First-principles data

Ni5Pt4Ir(110) surface (space group P4/mmm), slab thickness = 7.6 Å / r2SCAN meta-GGA / net magnetization: 0.71 μB/atom
PbSnO3 (space group C2/m), (100) surface, 12.5 Å film / DFT (PBEsol) / calculated minimum direct band gap: 2.300 eV; vs measured: bulk PbSnO3 (Fd-3m): band gap = 2.8 eV (powder, UV-vis diffuse reflectance)